Hf₂MnCo₃ (space group R3̄m) ((0001) biaxial strain, ε = -1.5%) was studied in PBEsol, where its density of states within about 0.2 eV of the Fermi energy equals 1.148 states/eV per atom, its spin polarization near the Fermi level equals 5.64 %, its maximum local spin moment equals 1.709 μB, its orbital magnetic moment of the most magnetic element equals -0.001 μB, its strain energy per atom equals 6.627 meV/atom and its mean in-plane stress σ_∥ (positive = tensile) equals -5.385 GPa.

Within r²SCAN, BaCu2SnS4 (space group I222) (at 1 GPa) is found to have a computed lowest direct bandgap of 1.096 eV. In experiments on BaCu2SnS4 (P31) at ambient pressure, the band gap is 1.95 eV.

Within HSE06, InBAsSb (space group P4/mmm) is found to have an average volume per atom of 20.4 Å3/atom.

Within rev-vdW-DF2, 1T-ZrTe₂ (+3.6% shear, axes [112̄0] and [11̄00]) is found to have a density of states within about 0.2 eV of the Fermi energy of 0.338 states/eV per atom, an average Fermi velocity of 4.805 10⁵ m/s, a strain energy per atom of 3.380 meV/atom and a tangential stress of 1.041 GPa.

scheelite-type BaWO₄ (space group I4₁/a) (-3.6% axial strain along [001] at fixed cross-section) was studied in mBEEF, where its strain energy per atom equals 6.712 meV/atom and its uniaxial normal stress (compression negative) equals -3.102 GPa.

K₃WO₄F (space group P4̄3m) was studied in optB88-vdW, where its electron band mass equals 0.63 mₑ.

Within PET-OMat-S (machine-learned potential), LiSr₂AgP₂ (space group Amm2) is found to have an average volume per atom of 23.1 Å3/atom.

Mo₂SSe₃ (space group P3m1) ((0001) biaxial strain, ε = +1.5%) was studied in LDA, where its computed E_g equals 0.49 eV.

Within PBEsol, FeRhCo₂ (space group P4/mmm) is found to have a formation energy from the elements of 0.05 eV per atom.

Within EAM (force field), Ta2Co (space group I4/mcm) (+2% biaxial strain in the (110) plane, other dimensions held) is found to have a strain energy per atom of 13.53 meV/atom and a mean in-plane stress σ_∥ (positive = tensile) of 6.723 GPa.

Within SevenNet-0 (machine-learned potential), LiNbO₂ (space group P6₃/mmc) (uniaxially strained by -1.2% along [112̄0]) is found to have an average volume per atom of 9.9 Å3/atom. As measured, unstrained LiNbO2 (P63/mmc) has a volume of 9.66 Å³/atom (diffraction).

ScC₂ (space group C2/m) was studied in r²SCAN, where its formation energy from the elements equals -0.47 eV per atom.

Within HSE06, Sb₄N₆O (space group Pnnm) is found to have a Θ_D (elastic) of 294.4 K.

Within r²SCAN, Sr₂HfPt₄Ga₃ (space group P4̄m2) is found to have a density of states within about 0.2 eV of the Fermi energy of 0.592 states/eV per atom.

LaYSbBi (space group R3m) was studied in HSE06, where its elastic modulus C33 equals 86.72 GPa, its elastic modulus C44 equals 46.84 GPa, its Poisson's ratio (Voigt–Reuss–Hill average) equals 0.253, its longitudinal sound speed in the polycrystalline material equals 3.812 km s⁻¹, its transverse sound velocity v_t of the polycrystalline aggregate equals 2.192 km s⁻¹ and its Θ_D (elastic) equals 225.9 K.

ZnMn₂SnO₆ (space group R3) (ferromagnetically ordered) was studied in PBEsol (remark: without LO-TO splitting), where its highest-frequency Γ mode without LO–TO splitting equals 575 1/cm.

Within PBEsol, HfMnRhCo (space group F4̄3m) is found to have a net magnetic moment μ of 1.21 Bohr magnetons per atom.

Within HSE06, In4BNP4 (space group R3m) (-3.6% uniaxial strain along [0001]) is found to have a computed lowest direct bandgap of 0.445 eV.

MoSn₂ (space group Fddd) was studied in r²SCAN, where its ρ_calc equals 8.848 g/cc, its mean nearest-neighbour distance equals 2.832 angstrom, its a-axis length equals 5.529 angstrom, its b-axis lattice constant equals 9.602 angstrom, its c lattice constant equals 18.86 angstrom and its mean bond length between the Mo site and its 10 nearest neighbours equals 2.856 angstrom.

Within HSE06, SrCaY₄O₈ (space group F4̄3m) ((001) biaxial strain, ε = -2.4%) is found to have a computed E_g of 5.57 eV.

Within evGW0@r²SCAN, MgCd₆ZnS₈ (space group P4̄2m) is found to have a computed lowest direct bandgap of 2.657 eV.

cubic perovskite SrNbO₃ (+2% biaxial strain in (001), no Poisson relaxation) was studied in MACE-MPA-0 (machine-learned potential), where its strain energy per atom equals 13.15 meV/atom and its mean in-plane stress σ_∥ (positive = tensile) equals 7.332 GPa.

Within SCAN, BeHg₃STe₃ (space group Amm2) is found to have a formation energy from the elements of -0.21 eV per atom.

MnIr3Al2 (space group P4/mmm) was studied in r²SCAN (remark: not the ground state), where its formation energy from the elements equals -0.88 eV per atom.

CuGaOTe (space group P4/nmm) was studied in PBEsol, where its formation energy from the elements equals -0.62 eV per atom.

Within PBEsol+D3(BJ), Ba₄P₂S (space group Fd3̄m) is found to have an average volume per atom of 39.2 Å3/atom.

Ag2MnI6 (space group Fm-3m) was studied in optB86b-vdW, where its net magnetic moment μ equals 0.35 Bohr magnetons per atom.

Within PBEsol, YLuBi (space group P4/nmm) is found to have a formation energy from the elements of -0.66 eV per atom.

Within r²SCAN, Mg₂AgAlTe₄ (space group I4̄2m) is found to have an average volume per atom of 32.2 Å3/atom.

Zr₂CoIn₈ (space group P4/mmm) was studied in GAM, where its computed E_g equals 0.00 eV.

Within PBEsol+DMFT, RuAgCo₂Al₄ (space group I4/mmm) is found to have a maximum PM-phase persistent d-shell moment of 0.169 μB, a largest instantaneous d-shell magnetic moment of 1.385 μB and a quasiparticle mass renormalization of 1.275.

CaPt₂ZnGe (space group P4/nmm) (with the lattice vectors of CaPt₂ZnSi) was studied in PBEsol, where its density of states within about 0.2 eV of the Fermi energy equals 0.485 states/eV per atom, its elastic modulus C11 equals 149.5 GPa, its elastic modulus C12 equals 96.86 GPa, its elastic modulus C13 equals 141.1 GPa, its elastic modulus C33 equals 218.2 GPa and its elastic modulus C44 equals 39.01 GPa.